Calculated properties

Compound, Space group, Method, Average volume per atom [Å³ per atom], lab value
ordered Sr1.5Ca0.5LaTe3, #12, r2SCAN+rVV10, 34.8, -
HgGaSBr, #156, r2SCAN+rVV10, 26.6, -
Ba2Pd4AgSn3, #115, r²SCAN, 24.2, -
Pd4Au3Sb, #139, r²SCAN, 16.6, -
Ba2SrAs2, P-3m1, r2SCAN+rVV10, 36.0, -
GaSnO(BO3), Pnma, r²SCAN, 12.1, -
Ba2CdBi2, #36, r2SCAN+rVV10, 39.3, -
Ca2MnIr4P3, #115, r²SCAN, 16.2, -
LiCuIn2S4, #82, r²SCAN, 21.9, -
Na4ScIn3Si8O24, #5, r²SCAN, 11.6, -
VFeRuPt, #47, r²SCAN, 13.7, -
MoCoNi2, #63, r²SCAN, 11.6, -
BaPdPtAl2, P4/nmm, r²SCAN, 21.1, -
ZrAuInGa, #47, r²SCAN, 19.1, -
K2NaCrH6, Fm-3m, r²SCAN, 13.3, -
Ba2VO3(PO4), #8, r²SCAN, 17.5, -
Y8SbAs3Te4, #166, r2SCAN+rVV10, 27.4, -
NiInSn3, C2/m, r²SCAN, 22.8, -
Mg3CuSn, #51, r²SCAN, 20.4, -
Mg5Sn2, Cmcm, r²SCAN, 23.8, -
K2Au2NpSe4, #12, r2SCAN+rVV10, 25.9, -
C6H10NNaO9S, #2, r2SCAN+rVV10, 9.2, "volume = 9.87 Å³/atom (296 K, diffraction)"
YAl4Sn, F-43m, r²SCAN, 19.9, -
Mg4Pt2GaSi, #187, r²SCAN, 17.3, -
K3Tb2SbTe6, C2/m, r2SCAN+rVV10, 35.1, -
IrPtB, Fdd2, r²SCAN, 12.5, -
La4Sb2N, #139, r2SCAN+rVV10, 29.3, -
Ac2H2SeS, #164, r²SCAN, 21.2, -
TiTcGa, #107, r²SCAN, 14.8, -
Sr3Au2Al9, #71, r²SCAN, 21.4, -
PdCuGa6, #12, r²SCAN, 16.8, -
K3Y3SnS8, #166, r2SCAN+rVV10, 26.7, -